Calculated properties

tetragonal Al1 Ca2 Nb1 O6 (I4/m, #87) by DFT (r2SCAN) -> wavenumber of the lowest-lying optical phonon at the Brillouin zone centre (negative if imaginary) -99.26 cm-1
rhombohedral Cd1 Se7 Zn6 (R3m, #160) by WC (remark: doubtful: it includes the strain energy of another functional's geometry) -> ΔH_f -0.59 eV/atom
trigonal C1 N2 O2 Y2 (P3̄m1, #164), (0001) in-plane biaxial strain of +3% by DFT (PBEsol) -> volume 14.2 Å³/atom
hexagonal Ge1 Hf2 N1 (P6₃/mmc, #194) by r²SCAN-L -> volume 15.2 Å³/atom
orthorhombic Si1 Ta1 (Pnma, #62), -1% [001] uniaxial strain by HSEsol+SOC -> density of states within about 0.2 eV of the Fermi energy 0.407 states/eV per atom, energy relative to the unstrained structure 1.799 meV per atom, uniaxial stress σ (positive in tension) -3.842 GPa
trigonal Au1 Ge1 Sb1 (P3m1, #156) by DFT (r2SCAN) -> density of states within about 0.4 eV of the Fermi energy 0.440 states/eV per atom, Γ-point frequency of the computational cell's topmost phonon branch 141.3 cm-1
tetragonal F1 H2 K2 Rb1 (I4/mmm, #139) by DFT (LDA) -> volume 19.9 Å³/atom
tetragonal Ag1 B2 Cu1 S4 (I4̄, #82), (100) in-plane biaxial strain of -1.2% by hybrid DFT (HSE06) -> theoretical bandgap 2.82 eV
rhombohedral ordered Mg₀.₄Hg₀.₂Zn₀.₄Se (R3m, #160) by r²SCAN+SOC -> ΔH_f -0.96 eV/atom
Ca4Ta2O9 (P63/m) by hybrid DFT (HSE06) -> volume 13.9 Å³/atom
L12 Fe3Ga (Pm-3m) by HSE03 -> wavenumber of the lowest-lying optical phonon at the Brillouin zone centre (negative if imaginary) 191.2 cm-1
tetragonal Al3 V2 (P4/m, #83), in the Ti₂Al₃ lattice by DFT (r2SCAN) -> e-ph resistivity at 300 K (I ∥ ab) 62.76 μΩ·cm, phonon contribution to the c-axis resistivity at 300 K 43.44 μΩ·cm, electron-phonon coupling constant λ 0.530, 300 K electron mean free path 3.075 nm
Co2FeAl (Fm-3m), -2% biaxial strain in the (001) plane by DFT (PBEsol) -> net magnetization 1.23 μB/atom; vs experiment: unstrained Co2FeAl (L2_1, Fm-3m): saturation moment per atom = 1.23 μB
tetragonal ordered CeMnSi₀.₂₅Ge₀.₇₅ (I4mm, #107) by hybrid DFT (HSE06) -> density of states within about 0.4 eV of the Fermi energy 0.726 states/eV per atom
tetragonal Co6 Lu1 Sc1 Ti4 (I4/mmm, #139) by PET-OMat-S (machine-learned potential) -> wavenumber of the lowest-lying optical phonon at the Brillouin zone centre (negative if imaginary) 77.87 cm-1
tetragonal Cd2 Ga1 Li1 Te4 (I4̄2m, #121) by DFT (PBEsol) -> m_h* (harmonic average over directions) 0.265 m₀, isotropic shear modulus μ (Hill approximation) 13.41 GPa, Young's modulus (Voigt–Reuss–Hill average) 35.61 GPa, elastic constant C11 45.96 GPa, elastic constant C12 27.02 GPa
trigonal Cs1 F6 Ga1 Zn1 (P312, #149) by DFT (PBEsol) (remark: doubtful) -> m_h* (harmonic average over directions) 5.319 m₀
rock-salt CaO (Fm-3m), +1.5% shear strain between [110] and [001] by hybrid DFT (HSE06) -> theoretical minimum vertical band gap 5.655 eV; vs experiment: unstrained CaO (NaCl type, Fm-3m): smallest direct gap = 6.88 eV (single crystal, 2 K, direct gap at X point)
6H-SiC (P6₃mc, #186), (101̄0) plane strained biaxially by +1%, remaining dimensions unchanged by DFT (PBEsol) (remark: without LO-TO splitting) -> highest phonon wavenumber at q = 0 (without LO–TO splitting) 910 cm-1; vs experiment: unstrained SiC (3-layer polytype, F-43m): highest zone-centre phonon = 795 cm⁻¹ (Raman)
TiAl3-type TaPt₃ by hybrid DFT (HSE06) -> wavenumber of the lowest-lying optical phonon at the Brillouin zone centre (negative if imaginary) 111.2 cm-1
trigonal S5 Se1 Sn3 (P3m1, #156), (0001) in-plane biaxial strain of +1.5% by PET-MAD-S 1.6+D3(BJ) (machine-learned potential) (remark: without LO-TO splitting) -> highest phonon wavenumber at q = 0 (without LO–TO splitting) 355 cm-1
triclinic Cu1 Ga1 Hg2 S1 Se3 (P1, #1) by hybrid DFT (HSE06) -> m_h* (harmonic average over directions) 0.183 m₀
hexagonal Al6 Co1 Ga2 (P6̄2m, #189) by BEEF-vdW -> density of states within about 0.2 eV of the Fermi energy 0.273 states/eV per atom
Tl3VSe4 (I-43m), +3% biaxial strain in the (111) plane by DFT (PBEsol) -> wavenumber of the lowest-lying optical phonon at the Brillouin zone centre (negative if imaginary) 29.61 cm-1, orientationally averaged electronic relative permittivity ε_r,∞ 9.813, directionally averaged long-wavelength refractive index 3.133